Computed values

PET-MAD-S 1.6 (machine-learned potential) gives SnGeSi (space group Pm, #6) a volume of 26 Å³/atom. PET-OMat-S+D3(BJ) (machine-learned potential) gives titania (space group P42/nmc, #137) a volume of 10 Å³/atom. In experiments on TiO2 (P42/mnm), the volume is 10.38 Å³/atom (diffraction). BLYP+D3 gives a 2D form of Ga6TeSe3S2 (remark: doubtful) an electron affinity of 4.1 eV. PET-OMAD-S (machine-learned potential) gives CsAg4Se3 (space group P4/mmm) an elastic constant C44 of 13.57 GPa, a Poisson's ratio (Hill average) of 0.368, a longitudinal speed of sound in a polycrystal of 2.633 km/s, a transverse speed of sound in a polycrystal of 1.204 km/s and an elastic Debye temperature of 139.4 K. GW (G₀W₀@LDA) gives magnesia (space group Fm-3m, #225) (-0.8% biaxial strain in the (001) plane) a calculated smallest direct gap of 7.298 eV. Experiment gives unstrained MgO (rock-salt, Fm-3m) a band gap of 7.8 eV (approximate). DFT (r2SCAN) gives rock-salt PbSe (space group Fm-3m) a Poisson's ratio (Hill average) of 0.261, a longitudinal speed of sound in a polycrystal of 3.407 km/s, a transverse speed of sound in a polycrystal of 1.937 km/s and an elastic Debye temperature of 208.1 K. In experiments on it, the Poisson's ratio is 0.291 (isotropic average of measured elastic constants), the longitudinal speed of sound is 3200 m/s (300 K, ultrasonic pulse-echo), the transverse speed of sound is 1.75 km/s (300 K, ultrasonic pulse-echo) and the Debye temperature is 138 K (cubic, single crystal). SevenNet-0 (machine-learned potential) gives colquiriite-type lithium strontium aluminum fluoride a formation energy of -3.6 eV/atom. DFT (r2SCAN) gives MgAg (space group Pm-3m, #221) (on the lattice of YAg) a mean distance to the nearest neighbour of 3.142 Å and a mean distance from the Mg site to its 8 nearest neighbours of 3.142 Å. PET-OMat-S (machine-learned potential) gives TiMoMn2 (space group Fm-3m, #225) a lowest optical phonon at the zone centre (negative if imaginary) of 217.3 cm⁻¹. DFT (PBEsol) predicts that Mo3Co3Ge2Si (space group P-6, #174) has a formation energy of -0.3 eV/atom. DFT (PBE) predicts that fcc Fe (space group Fm-3m) (remark: not the ground state) has a net magnetic moment of 1.0 μB/atom. Measurements on Fe (fcc, Fm-3m) find a saturation moment per atom of 2.5 μB (film, metastable fcc, epitaxial, high-spin, lattice constant 3.65 A). DFT (PBE) gives Al2AsSb (space group P-4m2) a density of 3.888 g/cm³, a mean distance to the nearest neighbour of 2.575 Å, a lattice constant a of 4.236 Å, a lattice constant c of 11.93 Å and a mean distance from the Al site to its 4 nearest neighbours of 2.592 Å. r2SCAN+D3(BJ) gives trigonal tellurium (space group P3121, #152) (+0.75% biaxial strain in the (0001) plane) a volume of 34 Å³/atom. Experimentally, unstrained Te (P3121) has a volume of 33.99 Å³/atom (diffraction). r2SCAN+rVV10 gives a 2D form of LaOBiS2 (+2% biaxial strain in its plane) an ionization energy of 5.6 eV. SevenNet-0+D3(BJ) (machine-learned potential) gives CaF2 (space group Fm-3m) (+2% biaxial strain in the (001) plane) a lowest optical phonon at the zone centre (negative if imaginary) of 196.3 cm⁻¹. rigid-ion Morse (force field) gives magnesium metagermanate (space group C2/m, #12) (+1.5% uniaxial strain along [100]) a volume of 11 Å³/atom. Experiment gives unstrained MgGeO3 (C2/c) a volume of 10.88 Å³/atom (293 K, diffraction). DFT (PBE) gives a 2D form of Cd2SSe a mean in-plane Young's modulus of the sheet of 56.49 N/m. DFT (LDA) predicts that SrCdO2 (space group R-3m, #166) (remark: doubtful) has an elastic Debye temperature of 363.9 K. DFT (r2SCAN) gives Ge3Si (space group C2/m) (+1% uniaxial strain along [001]) a lowest optical phonon at the zone centre (negative if imaginary) of 68.48 cm⁻¹. MACE-MPA-0 (machine-learned potential) predicts that Ba2BiTaO6 (space group R-3, #148) (-1% biaxial strain in the (0001) plane) has an energy relative to the unstrained cell of 2.307 meV/atom and a mean in-plane stress, positive in tension of -2.246 GPa. DFT (PBE) gives Ti3InN4 (space group Pm-3m) a volume of 11 Å³/atom. DFT (PBEsol) predicts that TaGaP (space group P-62m, #189) (+1.5% uniaxial strain along [0001]) has a volume of 15 Å³/atom. vdW-DF-cx predicts that NbS2F (space group Amm2, #38) has a formation energy of -1.4 eV/atom. revPBE+D3(BJ) predicts that magnesium fluoride (space group Imma, #74) (started as C2/m) has a volume of 20 Å³/atom. Experiment gives MgF2 (P42/mnm) a volume of 10.73 Å³/atom (diffraction).